Calculated properties

At the DFT (PBEsol) level, the ilmenite-type MgGeO3(11-20) surface (R-3) (7.4 Å thick layer) shows an ionization potential of 7.04 eV.
At the PBE+rVV10L level, Na4BiSb3Se8 (R-3m) (remark: doubtful: it includes the strain energy of another functional's geometry) shows an energy of mixing from NaBiSe2 and NaSbSe2 in the Fd-3m structure of 0.825 meV/atom.
At the PBE+D3 level, rock-salt CsF shows a computed band gap of 5.39 eV. Measurements on it find a band gap of 9.9 eV.
According to DFT (r2SCAN), gamma-Ge2SiN4 has a computed widest gap near the Fermi level of 2.234 eV and a computed gap between filled and empty levels of 2.234 eV.